DFT results

At the HSE06 level, BeZnSn2As4 in I-4 shows a calculated minimum direct energy gap of 1.16 eV, a mass density of 5.35 g/cm³ and an energy relative to competing phases of 7 meV/atom.
At the r2SCAN, Reuss's bound at 300 K level, monoclinic HfO2 in P21/c shows a Reuss bulk modulus KR at 300 K (r2SCAN) of 203.2 GPa. Measurements on it find a bulk modulus of 195 GPa (X-ray diffraction under pressure).
According to HSE06, Ca3Ga2Ge4O14 in C2 has a total magnetic moment per atom of 0.0 μB per atom.
At the Meep, on r2SCAN+U with the gap of HSE06 level, spinel CoCr₂O₄ shows a wire grid polarizer contrast ratio at 193 nm of 21.1 dB and a transmission of the wire grid at 193 nm of 27 %.
According to r2SCAN+rVV10, Cu2 Hg1 S3 Se1 Si1 in Cm, #8 has a mass density of 5.59 g/cm³, an energy relative to competing phases of 30 meV/atom and a cohesive energy Ec of 3.68 eV/atom.
At the r²SCAN level, Al1 B3 Sc1 in R-3m, #166 shows a total magnetic moment per atom of 0.0 μB per atom.
At the r2SCAN's bands fitted to HSE06's (with spin-orbit coupling) level, ordered AgInTe₁.₅S₀.₅ in C2, #5 (temperature: 600, bands: hse06, carriers: electrons, doping: 19) shows an Eg of the adopted band structure in HSE06 with spin-orbit interaction of 0.94 eV.
At the r2SCAN+rVV10 level, Ga2 In1 Te3 in C2/m, #12 shows a G-modulus of 11 GPa and an elastic modulus (E) of 29 GPa.
According to r²SCAN, Hf3 N1 in P6₃22, #182 has a bulk modulus K of 163 GPa.
At the r²SCAN level, VO2(M1) in P21/c shows a reflectivity at 58.4 nm (TDDFT) of 9.4 %, a reflectivity at 30.4 nm (TDDFT) of 0.45 %, a TDDFT absorption depth at 58.4 nm of 7.1 nm and a TDDFT absorption depth at 30.4 nm of 18.8 nm.
At the r2SCAN with independent particles and r2SCANh's gap, at 589 nm level, Ga1 In1 Se4 Zn1 in I-4, #82 (gap: own, wavelength: 589, thickness: 500) shows an index of refraction at λ = 589 nm (if hν is below the direct bandgap) of 2.81 and a double refraction at 589 nm (if that is longer than the direct-gap wavelength) of 0.049.
At the r2SCAN with the gap of HSE06, with independent particles level, Ba4 Bi3 K1 O1 in I4/mcm, #140 shows a maximum principal long-wavelength index of refraction of 2.85 and a WDD single-effective-oscillator energy Eo of 3.4 eV.
At the Boltzmann equation in r2SCAN+U, with Ag's mass set to 63.5 level, Ag2 Ba4 O7 in P2₁/c, #14 (temperature: 300, mass of: Ag, mass: 63.5) shows a coherence fraction κC/κL at 300 K (r2SCAN+U, BTE, one element's mass changed) of 20.94 %, a relative contribution of four-phonon processes to the scattering of heat-carrying modes at 300 K, from the r²SCAN+U Boltzmann transport equation with the atomic mass of one element modified of 12.6 %, a mean free path above which phonons carry half of the heat at 300 K (Boltzmann transport equation, r²SCAN+U, altered mass for one element) of 22.1 nm, a r²SCAN+U phonon BTE thermal conductivity in the a direction at 300 K with a modified mass for one atomic species of 1.86 W/mK, a lattice thermal conductivity along the b axis at 300 K (BTE, r2SCAN+U) with the atomic mass of one element modified of 1.45 W/mK and a c-axis lattice thermal conductivity at 300 K from the Boltzmann transport equation in r2SCAN+U with the atomic mass of one element modified of 1.53 W/mK.
According to Boltzmann equation in r2SCAN+U+rVV10, Ni1 O4 S1 in Cmcm, #63 (remark: without scattering by spins) has a lattice thermal conductivity along the least conductive direction at 300 K (BTE, r2SCAN+U) of 10.81 W/mK, a r2SCAN+U Boltzmann-transport phonon thermal conductivity anisotropy factor (highest/lowest direction) at T = 300 K of 1.43 and an average κL at 300 K (r2SCAN+U+vdW) of 12.42 W/mK.
According to r²SCAN, N5 Na3 Si3 in P-1, #2 has a mass density of 2.85 g/cm³, an energy relative to competing phases of 56 meV/atom and a cohesive energy Ec of 4.70 eV/atom.
According to r2SCAN+DMFT at 600 K with a fixed double counting, Heusler Co₂FeGe has a DMFT luminous transmittance of a 10 nm thick metallic film of 27 %, an energy gap of the paramagnetic phase in the DMFT optical-response calculation of 0.0 eV, a ∫σ_DMFT(ω)dω/∫σ_band(ω)dω for ħω below 0.5 eV of 58 %, an optical absorption coefficient α at λ = 5000 nm (DMFT) of 23.1 per μm, a DMFT reflectance at 5000 nm of 81 % and a solar absorptance αs of a planar surface (DMFT) of 41.3 %.